Zn<sub>3</sub>Pd<sub>2</sub>Ti [#99] by r²SCAN -> cell volume per atom 14.5 Å3/atom
Bi<sub>4</sub>UY<sub>3</sub> [#221] by PET-OMat-S (machine-learned potential) -> cell volume per atom 32.1 Å3/atom
SnLa [#11] by r²SCAN+SOC -> cell volume per atom 32.3 Å3/atom
wurtzite ZnTe [P63mc] by r²SCAN -> cell volume per atom 28.6 Å3/atom [observed: volume = 27.59 Å³/atom (diffraction)]
Ge<sub>3</sub>SiC<sub>2</sub> [#1] by r²SCAN -> cell volume per atom 14.8 Å3/atom
LaCu2P2 [P-3m1] by r²SCAN+rVV10 -> cell volume per atom 18.2 Å3/atom
Hf8Co4Sn3Sb [Cm] by PET-OMat-S (machine-learned potential) -> cell volume per atom 19.6 Å3/atom
Ni2P2U [I4/mmm] by CHGNet 0.3.0 (machine-learned potential) -> cell volume per atom 14.0 Å3/atom
CoSr<sub>3</sub>C<sub>3</sub>P<sub>2</sub>N [#6] by r²SCAN+rVV10 -> cell volume per atom 20.5 Å3/atom
Al<sub>3</sub>In<sub>2</sub>O<sub>8</sub> [#12] by MACE-MPA-0 (machine-learned potential) -> cell volume per atom 10.9 Å3/atom
Au<sub>3</sub>CuEu<sub>2</sub>Ge<sub>4</sub> [#21] by GGA-PBEsol -> cell volume per atom 19.3 Å3/atom
NiCoTi<sub>2</sub>Si<sub>2</sub> [#26] by r²SCAN -> cell volume per atom 12.9 Å3/atom
Zn<sub>2</sub>NH [#70] by r²SCAN -> cell volume per atom 10.3 Å3/atom
Ag<sub>3</sub>Cs<sub>3</sub>P<sub>2</sub> [#166] by HSE -> cell volume per atom 32.5 Å3/atom
NbTi<sub>2</sub>CN<sub>2</sub> [#139] by PET-MAD-S 1.6 (machine-learned potential) -> cell volume per atom 10.2 Å3/atom
Ba<sub>2</sub>SH<sub>2</sub> [#164] by PET-MAD-S 1.6 (machine-learned potential) -> cell volume per atom 25.6 Å3/atom